Calculated properties

Crystal  Space group  System  Functional  Remark  Calculated energy gap [eV]  experiment
GeSi3O8  #65  -  HSE06  -  6.0  -
BaInP  P63/mmc  -  HSE06  -  0.0  -
CdZrHfC  #38  +2.25% shear strain between [100] and [010]  v2-sregTM  -  0.0  -
Ti2Si2O7  #12  -  r²SCAN  -  0.0  -
tetradymite (Bi2Te2S)  -  +6.75% shear strain between [1-100] and [0001]  rev-vdW-DF2  doubtful: the gap is so narrow that the bands may be crossed or inverted  0.1  unstrained Bi2Te2S (R-3m): band gap 0.22 eV (polycrystal, from the Seebeck coefficient against temperature)
W2V5  #166  on the lattice of Ta5W2  HSE12s+SOC  -  0.0  -
CH7P7O4  Pc  -  HISS  -  2.2  -
GaCo3Mg2  #166  -  MS-PBEl  -  0.0  -
wolframite-type FeVO4  P2/c  -  HSE06  -  2.3  FeVO4 (phase I, P-1): band gap 2.1 eV
LiHTe  #26  -  HSE06@PBE  -  2.7  -
InAu3Ag  #2  on the lattice of AgCu3In  r²SCAN  -  0.0  -
AlCsS2  #15  -2.25% uniaxial strain along [010]  HSE06  -  4.6  -
F  Fmmm  at 6 GPa  LDA  -  0.7  -
BiSc2SbS6  #8  -  r2SCAN+rVV10+SOC  -  1.0  -
C2H8CdN2O4Te2  #14  at 8 GPa  HSE06  -  3.0  -
CrV3Zr2  #166  -  PBEsol  -  0.0  -